First-principles data

Compound & Space group & Case & Method & Average volume per atom [Å^3/atom] & measured \\
\hline
BBr2MgO3RbZn & No. 146 & - & vdW-DF-cx & 24.0 & - \\
SrZn3Ga & I4mm & - & PBEsol & 19.6 & - \\
ordered RbLiS0.5Se0.5 & No. 99 & - & r2SCAN & 25.0 & - \\
Lu2O2Te & No. 164 & -0.5% biaxial strain in the (10-10) plane & PBEsol & 17.3 & - \\
CdI6Pb2 & No. 162 & - & r²SCAN+D3(BJ) & 41.1 & - \\
KTlSe2 & I4/mcm & - & PET-OMAD-S (machine-learned potential) & 28.3 & - \\
Ba2LaNbO6 & No. 12 & - & r²SCAN+D3(BJ) & 16.0 & volume = 15.61 Å³/atom (300 K, diffraction) \\
CdIn2O6Zn2 & No. 160 & at 2.5 GPa & r2SCAN & 13.2 & - \\
NiPd2Sc3 & No. 123 & - & r2SCAN & 17.1 & - \\
AsPSc2Se6Te2 & No. 1 & - & PET-OMat-S (machine-learned potential) & 29.8 & - \\
gallium(II) sulfide & No. 160 & - & rev-vdW-DF2 & 21.7 & GaS (P63/mmc): volume = 21.57 Å³/atom (diffraction) \\
Sb3Sn & No. 25 & - & HSE06 & 30.1 & - \\